DFT results

- ordered ZnS0.5Se0.5 in P3m1, -3% biaxial strain in the (0001) plane: PBE volume 21.0 Å3/atom
- L12 LuAl3 in Pm-3m: PBE (remark: doubtful) average Fermi velocity 6.906 10⁵ m/s
- Lu4Ti3O12 in R-3, -1% biaxial strain in the (0001) plane: PBE0 calculated band gap 5.19 eV
- corundum-type indium sesquioxide: RPBE modulus of rigidity (Hill average) 55.04 GPa, Hill-averaged Young's modulus 145.0 GPa, C11 230.8 GPa, C12 116.0 GPa, C13 84.82 GPa [experimental value: In2O3 (phase not stated): Young's modulus = 160.03 GPa (film, 298 K, crystallised by plasma bombardment at -800 V bias, on glass, 30 nm indentation depth, nanoindentation)]
- CdMnSe2 in Pm: LDA largest single-site spin moment (m_max) 4.494 Bohr magnetons
- TiCu in R-3m: r2SCAN (remark: doubtful: it includes the strain energy of another functional's geometry) ΔE_f 0.16 eV per atom [experimental value: TiCu (P4/nmm): formation enthalpy = -22.2 kJ/mol (powder, calorimetry)]
- ordered W0.5Mo0.5 in Amm2, +0.75% uniaxial strain along [010]: PET-OMat-S (machine-learned potential) E_strain 0.982 meV atom⁻¹, uniaxial stress (tension positive) 2.702 GPa
- SnPt4Se10, sheet, +2% biaxial strain in its plane: PBE E_strain 8.978 meV atom⁻¹, avg. in-plane σ_2D (tension > 0) 1.682 N/m
- BiGaO3 in P63/mmc: PBEsol CBM effective mass 0.30 m0
- InGaAlAs3 in P3m1: LAK ΔE_f -0.48 eV per atom
- CuSn5O6 in P4mm: vdW-DF-C09 volume 16.5 Å3/atom
- Hf3ZrO8 in Amm2, +1.5% biaxial strain in the (001) plane, other dimensions held: PBE mean nearest-neighbor separation 2.079 Å, shortest O–X distance (X in the first shell) 2.074 Å, maximum first-shell bond length around oxygen 2.092 Å
- ordered W0.5Mo0.5SSe in Pm, +3% biaxial strain in the (001) plane: r2SCAN+D3(BJ) unit cell dimension a 5.776 Å, unit-cell parameter b 3.334 Å, c lattice constant 6.519 Å, density 6.948 g cm⁻³, mean nearest-neighbor separation 2.465 Å, shortest W–X distance (X in the first shell) 2.420 Å
- Be2RuPt in P4/mmm, at 6 GPa: PBEsol volume 10.5 Å3/atom
- CaNi2Si2 in I4/mmm: PBE ρ × λ parallel to the c axis 11.28 10⁻¹⁶ Ω m²
- CoNiGe4 in P4/nmm: r2SCAN (remark: doubtful: it includes the strain energy of another functional's geometry) ΔE_f -0.08 eV per atom
- AgCuGa2Se4 in I-4, -2% biaxial strain in the (001) plane: PBE E_strain 4.019 meV atom⁻¹, average in-plane normal stress (+ tensile, − compressive) -1.340 GPa
- HfZrBi2Br2, sheet, +1.5% biaxial strain in its plane: PBE mean nearest-neighbor separation 2.855 Å, out-of-plane distance between the outermost atoms 4.227 Å, shortest Br–X distance (X in the first shell) 2.767 Å, maximum first-shell bond length around bromine 2.772 Å
- Hg2PF in R3m, at 6 GPa: PBE volume 18.5 Å3/atom
- Sr2ZrSnO6 in I4/m, +1.5% biaxial strain in the (001) plane: PBEsol volume 13.7 Å3/atom
- orthorhombic silicon disulfide: PBEsol+D3 volume 22.2 Å3/atom [experimental value: volume = 24.96 Å³/atom (diffraction)]
- LiMoP2O8 in P21/c: LDA largest single-site spin moment (m_max) 0.766 Bohr magnetons
- Sr4ScNbO8 in C2/m, +0.5% uniaxial strain along [010]: PET-OMAD-S (machine-learned potential) volume 14.5 Å3/atom
- ordered Ba0.5Sr0.5Hf0.5Ti0.5O3 in Pmmm, -1% uniaxial strain along [001]: MACE-MPA-0+D3(BJ) (machine-learned potential) volume 13.3 Å3/atom